Calculated properties

PET-OMat-S (machine-learned potential) gives CuHfSn (P6_3mc) a volume of 18.7 Å³/atom. HSEsol gives HfRuIrAl (F-43m) (+2% [111] uniaxial strain) a volume of 14.9 Å³/atom. GFN1-xTB (tight binding) gives wurtzite GaAs (-1% (11-20) biaxial strain) a volume of 23.7 Å³/atom. As measured, unstrained GaAs (F-43m) has a volume of 22.59 Å³/atom (diffraction). PET-OMat-S (machine-learned potential) predicts that Mg2AuN (R-3m) has a volume of 14.9 Å³/atom. PBEsol gives Rb2AcBiS4 (P2/m) (at 6 GPa) a volume of 26.7 Å³/atom. AM05 predicts that ordered Mg0.75Zn0.25Se (P-43m) has a volume of 25.4 Å³/atom. SCAN gives NiAs-type BaO (P63/mmc) (-2.4% uniaxial strain along [1-100]) a volume of 20.3 Å³/atom. r²SCAN predicts that Pb3MgSe4 (R-3m) has a volume of 27.2 Å³/atom. r²SCAN predicts that Ta3Si2 (P4/mbm) has a volume of 15.6 Å³/atom. PBEsol gives CuAu-ordered AgInSe2 a volume of 27.3 Å³/atom. When AgInSe2 (I-42d) is measured, the volume is 27.00 Å³/atom (diffraction). HSE06 predicts that Ba2NiCd (R3m) has a volume of 39.9 Å³/atom. HSE06+D3(BJ) predicts that 1T-TaTe2 (P-3m1) has a volume of 24.4 Å³/atom. When TaTe2 (C2/m) is measured, the volume is 26.32 Å³/atom (diffraction).